PBEsol predicts that orthorhombic GeCu$_{2}$O$_{4}$ in Fddd, orthorhombic (+2% biaxial strain in the (110) plane) (remark: doubtful: it relaxed to a cell whose proportions differ from the given one's by over 8%) has a largest spin moment on one atom of 0.552 μB, an energy relative to the unstrained cell of 3.894 meV/atom and a mean in-plane stress, positive in tension of 2.812 GPa. As measured, unstrained GeCu2O4 (I41/amd) has an ordered moment of 0.89 μB (for Cu, 2 K, neutron powder diffraction).
RS-DDH predicts that rhombohedral strontium nickel oxide Sr$_{3}$NiO$_{4}$ in R-3c, rhombohedral has a largest spin moment on one atom of 1.465 μB.
HSE06 predicts that monoclinic calcium vanadium oxide Ca$_{5}$VO$_{6}$ in C2/m, monoclinic (+2% uniaxial strain along [010]) (remark: not the ground state) has a largest spin moment on one atom of 2.463 μB, an energy relative to the unstrained cell of 3.160 meV/atom and a uniaxial stress, positive in tension of 3.849 GPa.
PBEsol+U gives rhombohedral InFeB$_{2}$O$_{6}$ in R-3, rhombohedral (+2% uniaxial strain along [11-20]) (remark: not the ground state) a largest spin moment on one atom of 4.200 μB.
LDA gives tetragonal rubidium manganese iodide Rb$_{2}$MnI$_{4}$ in I4/mmm, tetragonal (-2.25% biaxial strain in the (001) plane) a largest spin moment on one atom of 4.615 μB.
TASK gives tetragonal rubidium manganese lead sulfide Rb$_{2}$MnPbS$_{4}$ in I-42m, tetragonal (remark: not the ground state) a largest spin moment on one atom of 4.518 μB.
r2SCAN+rVV10 gives tetragonal strontium chromium oxide Sr$_{3}$Cr$_{2}$O$_{6}$ in I4/mmm, tetragonal a largest spin moment on one atom of 2.412 μB.
HISS gives trigonal MoPt$_{2}$Se$_{4}$Te$_{2}$ in P-3m1, trigonal a largest spin moment on one atom of 2.402 μB.
r²SCAN gives V2SiO5 in I41/amd (-3% uniaxial strain along [001]) a largest spin moment on one atom of 1.674 μB, an energy relative to the unstrained cell of 5.996 meV/atom and a uniaxial stress, positive in tension of -5.675 GPa.
r²SCAN predicts that Cu2MnGeS2Te2 in Fmm2 has a largest spin moment on one atom of 4.322 μB.
r²SCAN predicts that PrIrSi in P4/nmm (remark: doubtful: it relaxed to a cell whose proportions differ from the given one's by over 8%; 4f levels left out; 4f moments left out) has a largest spin moment on one atom of 0.000 μB.
HISS gives AgCuF6 in R-3 (+2.4% biaxial strain in the (11-20) plane) a largest spin moment on one atom of 1.323 μB, an energy relative to the unstrained cell of 4.839 meV/atom and a mean in-plane stress, positive in tension of 2.461 GPa.